Calculated properties

| Compound | Space group | System | experimental value | Method | Calculated VBM–CBM gap [eV] |
|---|---|---|---|---|---|
| Ta2MoCo (110) surface | Fm-3m | 4.5 Å film | - | LDA | 0.0 |
| α-dibismuth triselenide | - | two-dimensional (2D) nanosheet, 1 layer | Bi2Se3 (tetradymite-type, 6 quintuple layers, R-3m): optical gap = 0.5 eV (few layers, film, 6 layers, optical absorption) | HSE06@PBE | 1.4 |
| CaZrCo4Si4 | C2/m | - | - | PW91 | 0.0 |
| NiCu4Al5 | Cm | - | - | PBEsol | 0.0 |